Compound	Space group	Functional	Remark	Result	measured
Bi2PdO4	P4/ncc	r2SCANh	-	cell volume per atom 15.8 Å³/atom	volume 15.68 Å³/atom (diffraction)
CuGaSi2P4	I-42m	r2SCAN meta-GGA	-	heat of formation -0.32 eV per atom	-
SrVTeO6	P312	r2SCAN meta-GGA	-	magnetic moment per atom 0.00 μB/atom	-
clinopyroxene ZnSiO3	C2/c	DD-RSH-CAM with spin-orbit coupling	-	computed band-gap energy 7.82 eV	-
Lu2TaC2Sb	P63/mmc	r2SCAN meta-GGA	-	cell volume per atom 16.3 Å³/atom	-
Co2Ni2Cu	P-3m1	r2SCAN meta-GGA	the magnetic order is undecided	magnetic moment per atom 0.00 μB/atom	-
RbBaTa2Nb3O9	P4mm	r2SCAN meta-GGA	-	cell volume per atom 13.2 Å³/atom	-
Hf2Co3Ga	P63/mmc	r2SCAN meta-GGA	-	G 79 GPa; Young's modulus E 202 GPa	-
(100) Ta3AlSi5 surface	C2	DFT (PBEsol)	-	surface formation energy 2.47 J m-2	-
Co3SiN4	Pmn21	r2SCAN meta-GGA	-	cell volume per atom 10.2 Å³/atom	-
InAlTe2	P63mc	HSE06 hybrid DFT	-	heat of formation -0.47 eV per atom	-
Hf5Co2Ni10	Imm2	r2SCAN meta-GGA	-	B_0 178 GPa	-
Bi2SeS2	Pnma	r2SCAN+rVV10	-	cell volume per atom 26.1 Å³/atom	-
FeCoAs	F-43m	r2SCAN meta-GGA	-	magnetic moment per atom 1.33 μB/atom	-
Ca4YO4N	I4/m	HSE06 hybrid DFT	-	computed band-gap energy 2.94 eV	-
bismuth(III) arsenate	P21/m	HSE06 hybrid DFT	-	computed band-gap energy 4.85 eV	-